{"compound": "double perovskite Sr2AlTaO6", "space_group": "Fm-3m", "system": "Pb substituting for Ta, 1 in 4", "method": "HSE", "remark": "doubtful", "net spin magnetisation per cell [Bohr magnetons]": 1}
{"compound": "LaFeAl4(0 0 1) slab", "space_group": "Pmma, #51", "system": "film 13.8 angstroms in thickness", "method": "r²SCAN", "density of states within about 0.2 eV of the Fermi energy [states/eV per atom]": 0.635}
{"compound": "Ca2SnO4", "space_group": "Pbam, #55", "system": "manganese substituting for calcium (Mn_Ca), substituted fraction x = 1/8", "method": "GGA-PBEsol", "ΔE_sub [eV]": 4.1}
{"compound": "InGaAlN3", "space_group": "Cc, #9", "method": "MACE-MPA-0 (machine-learned potential)", "enthalpy of formation [eV per atom]": -0.7}
{"compound": "Y4RuCu3", "system": "(110) film, about 7 Å thick, with Mn for the outermost Cu", "method": "GGA-PBEsol", "work function φ [eV]": 3.6}
{"compound": "Zr2S", "space_group": "P6_3/mmc, #194", "system": "molybdenum substituting for zirconium (Mo_Zr), substituted fraction x = 1/16", "method": "OFR2", "density of states within about 0.4 eV of the Fermi energy [states/eV per atom]": 0.663}
{"compound": "hexagonal MnCoGe", "system": "iron substituting for manganese (Fe_Mn), doped with 16.7% iron", "method": "GGA-PBEsol", "density of states within about 0.4 eV of the Fermi energy [states/eV per atom]": 0.826, "spin polarisation of the electronic states near the Fermi level [%]": -17.47, "net spin magnetisation per cell [Bohr magnetons]": 16.95, "largest local magnetic moment (spin contribution) [Bohr magnetons]": 2.689}
{"compound": "D03 Fe3Ge", "method": "GGA-PBEsol", "mean atomic volume [A^3/atom]": 11, "measured": "Fe3Ge (P63/mmc): volume 12.21 Å³/atom (diffraction)"}